Computed values

crystal; space group; system; functional; V/N [A^3/atom]; lab value
Mg3Rh2Sb4; P-3m1, No. 164; -; r2SCAN+rVV10; 22.3; -
Ba3Cu2Ga; Cmcm, No. 63; -; r2SCAN; 37.7; -
WIr3Si4; P21/m, No. 11; -; r2SCAN; 14.1; -
MgNi5As4; Pmmn; -; r2SCAN+rVV10; 14.1; -
ZnAl2S4; Fd-3m; -; r2SCAN; 17.9; volume 17.88 Å³/atom (diffraction)
KBi2ScHfOs2O12; R3, No. 146; -; HSE06; 13.6; -
LaCu2InO5; P1, No. 1; -; r2SCAN; 13.5; -
Ag3VO4; Cmcm; -; HSE06; 16.1; Ag3VO4 (C2/c): volume 14.55 Å³/atom (153 K, diffraction)
NiTi2Te5; C2/m; -; r2SCAN+rVV10; 26.5; -
Mg2MnAl3; R-3m; -; r2SCAN; 17.2; -
Hf3Fe3Ga2Ge; P-62m, No. 189; -; r2SCAN; 15.8; -
Cs3Mn3GaAsF9; C222, No. 21; -; r2SCAN; 16.9; -
Mg2Ta2O5; P-1, No. 2; nonmagnetic calculation; r2SCAN; 11.3; -
Cu2WO6; Fddd, No. 70; -; r2SCAN; 11.6; -
KGaSe2; Cmc21, No. 36; nonmagnetic calculation; r2SCAN; 36.5; -
Ti15Mn8Co8Ga; R3m, No. 160; -; r2SCAN; 13.1; -
MgNi2Pd9Te2; P4/mmm, No. 123; -; PBEsol; 16.0; -
AgAlTi2O6; P-3m1, No. 164; -; r2SCAN; 10.6; -
YAg2ScO4; Pbcn, No. 60; -; r2SCAN; 15.1; -
Na4AlNH4; P3m1, No. 156; -; r2SCAN+rVV10; 12.1; -
AgMnSbO4F2; P-1, No. 2; -; r2SCAN+U+rVV10; 11.8; -
Cu3Sn2O5; P1; -; r2SCAN+rVV10; 11.5; -
Sn2MoO7; P-1, No. 2; -; r2SCAN+rVV10; 11.8; -
Pd5As3; Pmc21, No. 26; -; r2SCAN+rVV10; 16.2; -
GeS4; P21/c, No. 14; nonmagnetic calculation; r2SCAN+rVV10; 26.5; -
BiPo2O5F; P3m1, No. 156; -; r2SCAN; 14.2; -
ScCr3As3; R3m, No. 160; -; r2SCAN+rVV10; 17.7; -
V12Fe5B2; Cmmm, No. 65; -; PBEsol; 11.3; -
MgNb2V2O8; P21212; -; r2SCAN+U; 11.1; -
Ca2Ge2O6(O2); P-1; -; r2SCAN; 13.5; -
PdCrSe3; P-31m, No. 162; -; r2SCAN+rVV10; 19.6; -
Ag6Sn; P3, No. 143; nonmagnetic calculation; r2SCAN; 18.1; -